Relaxed structures from a DFT study of Pd on Ti's site in PbTiO3 (P4mm)

They can include metastable forms and reference structures, such as a clean host or a free molecule. Learned potentials proposed many of the starting structures, and made any amorphous part.

A periodic cell (36 O, 12 Pb, 1 Pd and 11 Ti atoms, charge -2), relaxed in DD-RSH-CAM with forces of up to 0.14 eV/Å left:
60
Lattice="7.6846 -3.8423 4.4826 3.8423 7.6846 -4.4826 -3.8423 7.6846 4.4826" pbc="T T T"
Pb 3.83 7.678 -4.351
O 3.845 5.737 -2.853
Ti 5.782 5.749 -2.349
O 1.929 1.922 -0.831
O 1.928 5.719 -0.723
O 5.746 5.774 -0.632
O 1.979 9.599 -0.643
Pb 7.699 3.845 0.138
Pb 0.033 7.661 0.121
Pb 3.983 7.822 0.144
O 5.738 9.577 0.088
Pb 3.95 11.414 0.148
Pb 0.011 11.56 0.094
Pb 0.003 3.833 0.152
Pb 3.82 3.865 0.174
Pb 7.571 7.79 0.168
O -0.089 1.919 1.644
O 7.678 1.914 1.629
O 9.586 3.84 1.642
O 0.006 9.602 1.575
O 1.909 -0.089 1.667
O 5.781 0.007 1.662
O 3.92 1.921 1.707
O 5.784 3.84 1.689
O 1.917 3.936 1.67
O 0.019 5.78 1.651
O 3.86 5.76 1.722
O 7.675 5.753 1.701
O 1.905 7.691 1.685
O 1.905 11.521 1.674
O 5.77 7.627 1.822
O 3.781 9.603 1.806
Pd 1.912 1.923 1.886
Ti 5.755 1.918 2.14
Ti 9.612 1.911 2.056
Ti 9.601 5.782 2.125
Ti 1.881 9.612 2.147
Ti 5.761 9.613 2.088
Ti 5.764 5.732 2.202
Ti 1.939 5.784 2.154
O 5.785 -1.874 3.867
O 5.767 1.893 3.858
O 5.775 5.71 3.913
O -1.853 5.787 3.858
O 1.893 5.75 3.868
O 1.838 9.618 3.857
O 5.77 9.635 3.877
Pb 3.723 3.721 4.616
Pb 3.84 7.711 4.581
Pb -0.032 7.682 4.651
O 5.756 7.689 6.039
O 5.776 3.811 6.091
O 3.814 5.764 6.091
O 5.763 0.02 6.174
O 0.014 5.758 6.188
O 3.894 1.926 6.269
O 1.922 3.893 6.264
Ti 5.743 5.74 6.452
Ti 5.803 1.924 6.631
Ti 1.923 5.797 6.64

A periodic cell (36 O, 12 Pb, 1 Pd and 11 Ti atoms, charge -3, net moment 1 μB), relaxed in DD-RSH-CAM with forces of up to 0.11 eV/Å left:
60
Lattice="7.6846 -3.8423 4.4826 3.8423 7.6846 -4.4826 -3.8423 7.6846 4.4826" pbc="T T T"
Pb 3.887 7.711 -4.392
O 3.826 5.694 -2.874
Ti 5.755 5.748 -2.38
O 1.957 1.952 -0.742
O 1.953 5.817 -0.737
O 5.755 5.791 -0.656
O 1.913 9.579 -0.706
Pb 7.613 7.777 0.047
Pb 0.06 3.827 0.138
Pb 7.688 3.826 0.075
Pb -0.005 7.67 0.118
Pb -0.009 11.535 0.066
Pb 3.862 11.573 0.14
Pb 3.867 7.645 0.157
Pb 3.726 3.736 0.251
O -0.229 1.915 1.345
O 1.875 -0.165 1.585
O 4.048 1.931 1.618
O 7.698 1.902 1.603
O 9.581 3.816 1.587
O 1.894 4.035 1.591
O 7.678 5.752 1.633
O 1.94 7.693 1.615
O 0.023 9.616 1.596
O 3.844 9.584 1.615
O 1.948 11.503 1.596
O 5.814 -0.003 1.69
O 5.833 3.856 1.706
O 0.013 5.826 1.661
O 3.869 5.786 1.737
O 5.792 7.634 1.716
Ti 9.621 1.927 2.042
Ti 5.808 9.606 2.035
Ti 5.793 1.924 2.15
Ti 9.539 5.782 2.056
Ti 1.942 9.608 2.063
Ti 5.78 5.746 2.151
Ti 1.914 5.787 2.164
Pd 1.212 1.891 2.792
O 5.72 -1.936 3.798
O 1.997 9.614 3.762
O 5.705 9.578 3.795
O 5.728 1.941 3.889
O -1.794 5.693 3.873
O 1.898 5.731 3.889
O 5.835 5.766 3.866
O 2.328 1.899 4.477
Pb 3.776 3.711 4.566
Pb 3.841 7.706 4.588
Pb -0.116 7.797 4.727
O 5.755 7.675 6.062
O 5.776 0.034 6.165
O 5.808 3.849 6.151
O 1.915 3.871 6.185
O 0.009 5.74 6.151
O 3.856 5.762 6.151
O 3.928 1.962 6.378
Ti 5.755 5.749 6.516
Ti 5.804 1.912 6.645
Ti 1.938 5.777 6.586

A periodic cell (36 O, 12 Pb, 1 Pd and 11 Ti atoms, charge -4), relaxed in DD-RSH-CAM:
60
Lattice="7.6846 -3.8423 4.4826 3.8423 7.6846 -4.4826 -3.8423 7.6846 4.4826" pbc="T T T"
O 3.815 5.712 -2.867
Ti 5.786 5.731 -2.396
O 1.901 5.795 -0.759
O 1.95 1.958 -0.749
O 5.765 5.853 -0.663
O 1.853 9.575 -0.67
Pb 3.903 7.732 0.025
Pb 7.597 7.734 0.029
Pb 3.897 11.487 0.029
Pb 0.062 0.041 0.104
Pb 7.695 3.837 0.075
Pb 0.007 7.664 0.14
Pb 0.006 11.536 0.08
Pb 0.074 3.819 0.155
Pb 3.736 3.753 0.252
O -0.227 1.916 1.396
O 1.884 -0.216 1.492
O 1.907 4.082 1.515
O 4.065 1.933 1.594
O 7.702 1.906 1.573
O 9.571 3.826 1.608
O 7.682 5.754 1.616
O 0.011 9.62 1.607
O 3.832 9.581 1.597
O 1.901 11.503 1.649
O 5.84 -0.001 1.68
O 5.854 3.857 1.695
O 0 5.799 1.671
O 5.798 7.635 1.706
O 1.886 7.694 1.671
O 3.882 5.738 1.828
Ti 9.619 1.926 2.028
Ti 5.815 9.608 2.041
Ti 5.806 1.923 2.134
Ti 9.538 5.783 2.074
Ti 1.943 9.61 2.076
Ti 1.939 5.807 2.163
Ti 5.764 5.755 2.155
Pd 1.17 1.908 2.9
O 5.742 -1.941 3.797
O 2.019 9.616 3.775
O 5.681 9.571 3.805
O 5.731 1.945 3.871
O -1.82 5.7 3.867
O 1.895 5.684 3.891
O 5.859 5.769 3.872
O 2.358 1.898 4.511
Pb 3.78 3.724 4.554
Pb 3.84 7.706 4.573
Pb -0.105 7.778 4.723
O 5.811 3.846 6.15
O 3.858 5.753 6.129
O 5.747 7.673 6.052
O 5.757 0.022 6.187
O 1.91 3.864 6.179
O 0.023 5.796 6.22
O 3.917 1.973 6.407
Ti 5.752 5.747 6.509
Ti 5.789 1.905 6.645
Ti 1.922 5.768 6.582

A periodic cell (36 O, 12 Pb, 1 Pd and 11 Ti atoms, charge +4, net moment 2 μB), relaxed in DD-RSH-CAM with forces of up to 0.16 eV/Å left:
60
Lattice="7.6846 -3.8423 4.4826 3.8423 7.6846 -4.4826 -3.8423 7.6846 4.4826" pbc="T T T"
Pb 3.722 7.583 -4.106
O 3.809 5.763 -2.775
Ti 5.821 5.712 -2.396
O 5.842 5.768 -0.696
O 1.888 9.593 -0.581
O 1.896 5.865 -0.542
O 1.85 1.862 -0.415
Pb 3.91 3.928 -0.075
Pb 7.68 3.846 0.114
Pb -0.1 3.878 0.146
Pb 3.804 7.688 0.117
Pb 3.882 11.483 0.134
Pb 7.635 7.643 0.213
Pb 0.013 11.538 0.231
Pb 0.001 7.682 0.253
O 3.885 1.896 1.393
O 1.909 3.88 1.427
O 1.92 -0.042 1.53
O 5.721 3.862 1.546
O 3.873 5.767 1.513
O -0.037 1.888 1.559
Pd 1.95 1.938 1.621
O 9.605 3.841 1.73
O 1.978 7.662 1.74
O 3.918 9.671 1.715
O 1.895 11.496 1.679
O 5.761 -0.019 1.751
O 7.615 1.948 1.828
O 7.627 5.735 1.775
O -0.03 5.765 1.805
O 5.791 7.686 1.819
O -0.049 9.556 1.85
Ti 5.651 2.046 2.118
Ti 2.01 5.688 2.094
Ti 9.496 1.918 2.244
Ti -1.921 5.725 2.24
Ti 5.662 5.683 2.155
Ti 9.492 5.77 2.201
Ti 1.973 9.564 2.179
Ti 5.791 9.565 2.208
Ti -1.897 9.628 2.322
O 2.106 2.068 3.497
O 5.281 2.374 3.798
O 2.311 5.438 3.776
O 5.735 -2.014 3.868
O 5.347 5.356 3.852
O -2.041 5.685 3.942
O 2.016 9.575 3.877
O 5.898 9.756 3.921
Pb 0.096 7.62 4.556
Pb 3.821 7.681 4.729
Pb 3.964 3.914 4.89
O 2.078 3.814 5.97
O 3.836 1.971 6.07
O 0.05 5.663 6.107
O 5.7 -0.003 6.195
O 3.873 5.72 6.199
O 5.68 3.846 6.254
O 5.719 7.654 6.359
Ti 1.924 5.782 6.653

A periodic cell (36 O, 12 Pb, 1 Pd and 11 Ti atoms, charge +1, net moment 3 μB), relaxed in DD-RSH-CAM:
60
Lattice="7.6846 -3.8423 4.4826 3.8423 7.6846 -4.4826 -3.8423 7.6846 4.4826" pbc="T T T"
Pb 3.821 7.66 -4.332
O 3.837 5.744 -2.817
Ti 5.759 5.759 -2.353
O 1.932 1.908 -0.639
O 1.936 5.782 -0.644
O 5.767 5.765 -0.64
O 1.934 9.595 -0.636
Pb -0.02 3.871 0.149
Pb 7.669 3.835 0.17
Pb 3.858 3.869 0.157
Pb 0.001 7.683 0.158
Pb 3.867 7.688 0.178
Pb 7.69 7.661 0.196
Pb 0 11.52 0.153
Pb 3.85 11.531 0.184
O 1.922 -0.064 1.634
O -0.063 1.92 1.627
O 3.908 1.919 1.646
O 1.923 3.908 1.649
O 5.768 -0.01 1.686
O 7.679 1.912 1.67
O 9.583 3.837 1.666
O 5.779 3.854 1.694
O -0.005 5.777 1.675
O 3.854 5.778 1.677
O 7.678 5.781 1.661
O 1.928 7.687 1.675
O 5.76 7.682 1.717
O 0.005 9.603 1.678
O 3.845 9.598 1.684
O 1.934 11.519 1.659
Pd 1.92 1.922 1.872
Ti 9.608 1.919 2.135
Ti 1.918 5.771 2.145
Ti 9.607 5.755 2.138
Ti 1.926 9.6 2.138
Ti 5.768 1.922 2.156
Ti 5.755 5.762 2.164
Ti 5.767 9.608 2.159
O -1.901 5.748 3.841
O 1.935 9.605 3.847
O 5.731 -1.895 3.859
O 5.785 1.918 3.868
O 1.919 5.763 3.86
O 5.763 5.752 3.873
O 5.772 9.604 3.874
O 1.897 1.925 4.006
Pb 0.03 7.67 4.64
Pb 3.849 7.688 4.65
Pb 3.827 3.856 4.663
O 5.734 0.011 6.141
O 0.006 5.738 6.127
O 3.831 1.929 6.173
O 1.915 3.847 6.2
O 5.753 3.843 6.152
O 3.837 5.749 6.156
O 5.752 7.677 6.169
Ti 5.763 1.926 6.618
Ti 1.918 5.768 6.633
Ti 5.769 5.763 6.617

A periodic cell (36 O, 12 Pb and 12 Ti atoms), relaxed in DD-RSH-CAM with forces of up to 0.11 eV/Å left:
60
Lattice="7.6846 -3.8423 4.4826 3.8423 7.6846 -4.4826 -3.8423 7.6846 4.4826" pbc="T T T"
Pb 3.838 7.674 -4.351
O 3.848 5.766 -2.814
Ti 5.77 5.769 -2.351
O 1.93 1.925 -0.647
O 1.93 5.763 -0.647
O 5.773 5.761 -0.645
O 1.925 9.609 -0.648
Pb 0.004 3.835 0.143
Pb 3.844 3.841 0.148
Pb 7.681 3.845 0.143
Pb 0.014 7.688 0.135
Pb 3.85 7.683 0.14
Pb 7.689 7.689 0.142
Pb 0.012 11.536 0.144
Pb 3.842 11.529 0.145
O 1.92 0.002 1.673
O 5.767 0.003 1.664
O 0.002 1.923 1.673
O 3.845 1.919 1.668
O 7.69 1.921 1.674
O 1.924 3.845 1.667
O 5.766 3.842 1.672
O 9.611 3.844 1.667
O 0.004 5.763 1.663
O 3.845 5.764 1.668
O 7.686 5.762 1.669
O 1.926 7.685 1.663
O 5.763 7.686 1.67
O 0.002 9.606 1.665
O 3.844 9.601 1.665
O 1.92 11.526 1.671
Ti 1.919 1.92 2.128
Ti 5.765 1.921 2.131
Ti 9.61 1.92 2.129
Ti 1.925 5.762 2.132
Ti 5.766 5.769 2.133
Ti 9.61 5.764 2.129
Ti 1.928 9.605 2.13
Ti 5.774 9.614 2.13
O 5.771 -1.917 3.837
O 1.928 1.925 3.834
O 5.761 1.927 3.84
O -1.923 5.764 3.832
O 1.933 5.765 3.838
O 5.759 5.75 3.841
O 1.929 9.605 3.837
O 5.781 9.614 3.839
Pb 3.874 3.856 4.61
Pb 0.009 7.688 4.623
Pb 3.838 7.684 4.617
O 5.766 0.002 6.147
O 5.764 3.845 6.148
O 3.846 5.763 6.147
O 3.844 1.922 6.15
O 1.917 3.845 6.159
O 0.002 5.768 6.153
O 5.765 7.685 6.15
Ti 5.767 1.924 6.61
Ti 1.928 5.757 6.611
Ti 5.771 5.768 6.613

A periodic cell (36 O, 12 Pb, 1 Pd and 11 Ti atoms, charge +1, atomic moments summing to 0.9 μB), relaxed in r2SCAN with forces of up to 0.13 eV/Å left:
60
Lattice="7.6846 -3.8423 4.4826 3.8423 7.6846 -4.4826 -3.8423 7.6846 4.4826" pbc="T T T"
Pb 3.797 7.627 -4.393
O 3.837 5.731 -2.778
Ti 5.776 5.747 -2.381
O 1.921 5.827 -0.562
O 5.806 5.769 -0.619
O 1.923 9.631 -0.609
O 1.926 1.91 -0.398
Pb 3.894 3.905 0.064
Pb 7.676 3.85 0.101
Pb -0.025 7.711 0.143
Pb 3.843 7.708 0.058
Pb 7.646 7.708 0.11
Pb -0.008 11.481 0.146
Pb 3.884 11.473 0.123
O 1.926 -0.058 1.613
O -0.061 1.936 1.592
O 3.896 1.923 1.597
O 1.923 3.91 1.584
O 5.757 -0.022 1.704
O 7.683 1.901 1.716
O 9.588 3.841 1.694
O 5.779 3.86 1.682
O -0.013 5.778 1.694
O 3.858 5.786 1.66
O 7.673 5.796 1.655
O 1.928 7.697 1.688
O 5.767 7.711 1.673
O 3.868 9.598 1.671
O 1.946 11.499 1.665
Pd 1.92 1.934 1.761
O -0.015 9.601 1.784
Ti 5.771 1.935 2.135
Ti 1.933 5.78 2.122
Ti 5.757 5.78 2.139
Ti 9.583 5.774 2.112
Ti 9.596 1.926 2.165
Ti 1.944 9.591 2.167
Ti 5.769 9.591 2.214
Ti -1.926 9.598 2.277
O 1.906 1.986 3.663
O 5.677 -1.905 3.917
O 5.742 1.958 3.895
O -1.906 5.671 3.92
O 1.947 5.732 3.885
O 5.761 5.764 3.895
O 1.99 9.593 3.92
O 5.756 9.565 3.972
Pb 7.625 0.078 4.542
Pb 0.072 7.624 4.549
Pb 3.847 3.848 4.599
Pb 3.863 7.657 4.643
O 5.726 0.025 6.112
O 0.017 5.711 6.102
O 3.824 1.932 6.188
O 1.917 3.815 6.187
O 5.758 3.862 6.257
O 3.856 5.739 6.264
O 5.75 7.648 6.277
Ti 5.754 1.915 6.648
Ti 1.921 5.752 6.649
